First-principles data

I1 La1 O2 Sr1 (Cmcm), temperature: 300 / PET-MAD, anharmonic (SCPH), static frequency at 300 K, on a structure that the potential relaxed and DFT didn't / static frequency of the lowest Γ-point optical phonon at 300 K from SCPH with a machine-learned potential: 44 cm-1
ZrTe3 (zirconium tritelluride) (P21/m) / r2SCAN+D4, for the best-conducting or the mean polarisation / Epl of the lowest plasmon mode (best-conducting or average polarization): 17.23 eV
P1 Pt3 Sb1 (P4mm) / r2SCAN / heat of formation: -0.40 eV/atom
Mg1 Ru1 Sc2 (P4/mmm) / r2SCAN / theoretical density: 4.42 g/cc / E_compound − E_competing phases: -19 meV per atom / energy of cohesion: 4.44 eV/atom / density of states at the Fermi level: 0.41 per eV per atom
Cd1 Mg2 Sb2 (P3m1) / r2SCAN / volume: 26.4 A^3/atom
CuSi2P3 (Imm2) / PBEsol, quasi-harmonic to first order / PBEsol coefficient of linear thermal expansion (CLTE) at 300 K, averaged over the three axes: 4.3 ×10⁻⁶ K⁻¹ / linear thermal expansivity α averaged from 300 K to 1000 K using the PBEsol functional: 5.4 ×10⁻⁶ K⁻¹ / GGA-PBEsol mean Grüneisen coefficient at 300 K: 0.69 / PBEsol temperature derivative of pressure at constant volume at 300 K: 1.34 MPa/K
Nb1 Pd2 Pt1 (I4/mmm) / r2SCAN / volume: 15.4 A^3/atom
Li1 Se7 Si1 Y3 (P63) / r2SCAN+rVV10, for one domain at 0 K / abs(d33): 91.5 pC/N
Al1 Sc1 Se3 (C2/m) / rev-vdW-DF2 / volume: 24.9 A^3/atom
ThNF (thorium nitride fluoride) (R-3m) / HSE06 / calculated Eg: 3.28 eV [experiment: band gap = 3.0 eV (approximate experimental value)]
HgIn2S4 (Fd-3m) / r2SCAN, of the electrons alone, at long wavelengths / n: 2.778 / linear birefringence: 0.000
SnI2 (tin(II) iodide) (P-3m1) / optB86b-vdW / net magnetization: 0.00 μ_B/atom
Rh2 Sn1 (Pnma) / r2SCAN / heat of formation: -0.37 eV/atom
NaPF6 (sodium hexafluorophosphate) (P1) / r2SCAN+rVV10 / net magnetization: 0.00 μ_B/atom
C3 Re2 Sc2 (C2/m) / r2SCAN / transport spin polarization (negative if minority spins dominate): 0.0 % / minimum plasma frequency over all directions: 3.39 eV / maximum plasma frequency over all directions: 4.33 eV / average ρλ product: 15.9 10⁻¹⁶ Ω m² / ρλ along the best axis: 13.2 10⁻¹⁶ Ω m² / ρ0λ along the worst transport axis: 21.9 10⁻¹⁶ Ω m²
LiYNi2As2 (P-3m1) / r2SCAN / theoretical density: 6.59 g/cc / E_compound − E_competing phases: 15 meV per atom / energy of cohesion: 4.34 eV/atom / density of states at the Fermi level: 0.47 per eV per atom